Calculated properties

Task: estimate the MS1 result for MnAg2BaO4 (I222, orthorhombic).
Answer: magnetization M 0.38 Bohr magnetons per atom

Q: What does DFT (LDA) give for Al2Fe5Cr (I4/mmm, tetragonal)?
A: The magnetization M is 0.45 Bohr magnetons per atom.

Task: estimate the DFT-PBEsol result for Pd4RuFe5 (Cmmm, orthorhombic).
Answer: magnetization M 1.45 Bohr magnetons per atom

Task: estimate the DFT-PBEsol result for PtCo5Mn2 (P4mm, tetragonal) ((110) plane strained biaxially by +1%).
Answer: magnetization M 1.91 Bohr magnetons per atom

Task: estimate the DFT-r2SCAN result for Co2PdMn4 (I4mm) (remark: not the ground state; doubtful).
Answer: magnetization M 1.42 Bohr magnetons per atom

Task: estimate the v2-sregTM result for AlMn3Te6 (Pm, monoclinic) (at 4.5 GPa).
Answer: magnetization M 0.94 Bohr magnetons per atom

Task: estimate the v2-sregTM result for VCo (Pm-3m) (+1.5% uniaxial strain along [111]).
Answer: magnetization M 0.96 Bohr magnetons per atom

Task: estimate the DFT-PBEsol result for Ni2MnAs (P4/mmm, tetragonal) ((001) plane strained biaxially by -2.4%).
Answer: magnetization M 0.00 Bohr magnetons per atom

Q: What does DFT-PBEsol give for Zr4Fe7Ge6 (Im-3m) (+1.5% biaxial strain in the (001) plane) (remark: doubtful)?
A: The magnetization M is 0.29 Bohr magnetons per atom.

Q: What does LAK give for SnAgRhMn (F-43m, cubic)?
A: The magnetization M is 1.07 Bohr magnetons per atom.

Q: What does BEEF-vdW give for Co2Gd2Mg3 (C2/m, monoclinic) (remark: doubtful)?
A: The magnetization M is 1.94 Bohr magnetons per atom.

Task: estimate the DFT-r2SCAN result for Ni3Pt2Fe (Pmmm, orthorhombic) (at 4 GPa) (remark: doubtful: two programs disagree under PBEsol).
Answer: magnetization M 1.03 Bohr magnetons per atom

Q: What does DFT-r2SCAN give for PtCo6Rh (P4/mmm, tetragonal) ((100) plane strained biaxially by -3%)?
A: The magnetization M is 1.60 Bohr magnetons per atom.

Q: What does DFT (LDA) give for V2WS2Se4 (P3m1, trigonal) (spin-polarized, FM)?
A: The magnetization M is 0.15 Bohr magnetons per atom.

Task: estimate the WC result for VFeP2O8F2 (P-1, triclinic).
Answer: magnetization M 0.36 Bohr magnetons per atom

Q: What does DFT-r2SCAN give for UCuAs2 (P4/nmm) (+1.5% biaxial strain in the (001) plane)?
A: The magnetization M is 0.60 Bohr magnetons per atom.
In the lab, unstrained UCuAs2 (P4/nmm) shows a saturation moment per atom of 0.3175 μB (single crystal, magnetisation).